Simulation summary

Crystal  Symmetry  System  Theory  Remark  Result  experiment
NbLaBa$_{2}$O$_{6}$  C2/m  +1% uniaxial strain along [100]  HSE06  without LO-TO splitting  top zone-centre optical mode 776 1/cm  -
K$_{2}$Cs$_{2}$OI$_{2}$  I4/mmm  -  PBEsol  -  E$_{f}$ -1.5 eV atom⁻¹  -
GaSc3N4  R-3m  -  HSE06  -  calculated min. direct gap 2.716 eV  -
In$_{2}$YNaBr$_{6}$  R3  +5.4% shear strain between [0001] and [11-20]  r2SCAN+rVV10+SOC  -  calculated E$_{gap}$ 3.4 eV  -
Ni$_{2}$Pt$_{7}$  P-31m  +2.4% biaxial strain in the (11-20) plane  MEAM (force field)  without LO-TO splitting  top zone-centre optical mode 179 1/cm  -
Bi2GeS  I-42d  -  LDA  doubtful: it relaxed to a cell whose proportions differ from the given one's by over 8%; without LO-TO splitting  top zone-centre optical mode 209 1/cm  -
Sn$_{4}$SSe$_{3}$  R-3m  -  PET-OMat-S (machine-learned potential)  -  average volume per atom 27 Å^3/atom  -
ZrHf$_{2}$S$_{2}$Te$_{2}$Se$_{2}$  C2/m  -  PET-MAD-S 1.6 (machine-learned potential)  doubtful: it includes the strain energy of another functional's geometry  mixing energy relative to Hf$_{2}$ZrS$_{2}$Se$_{4}$ and Hf$_{2}$ZrS$_{2}$Te$_{4}$ in the C2/m structure -1.644 meV atom⁻¹  -
ZnAgCa$_{4}$  P4/mmm  -  PBEsol  -  density of states within about 0.2 eV of the Fermi energy 0.929 states/eV per atom; arithmetic mean of the Voigt and Reuss shear moduli 16.36 GPa; E$_{Hill}$ 41.03 GPa; C$_{11}$ 52.92 GPa; C$_{12}$ 15.71 GPa; C$_{13}$ 17.42 GPa  -
V$_{3}$B$_{4}$  Immm  +1% uniaxial strain along [100]  SOGGA11  -  average volume per atom 9 Å^3/atom  unstrained V3B4 (Immm): volume = 8.52 Å³/atom (diffraction)
Ge$_{4}$Si$_{3}$C  P3m1  -  HSE06  -  E$_{f}$ 0.4 eV atom⁻¹  -
SnSi$_{3}$  Pmn2$_{1}$  -  r2SCAN  -  average volume per atom 23 Å^3/atom  -
Sn$_{2}$CaSrTe$_{2}$S$_{2}$  P2/m  -  vdW-DF2  -  E$_{f}$ -1.2 eV atom⁻¹  -
MgGePAs  I212121  -  r2SCAN  -  direction-averaged optical dielectric constant 9.144; long-wavelength refractive index n$_{∞}$ averaged over polarisation directions 3.024  -
MgY2F8  C2/m  +3% uniaxial strain along [010]  r2SCAN  -  total (electronic + ionic) dielectric constant 9  -
Pt$_{2}$RuFe  P4/mmm  -  RPA@PBEsol  doubtful: it includes the strain energy of another functional's geometry  mixing energy relative to FePt and RuPt in the P4/mmm structure 33.31 meV atom⁻¹  -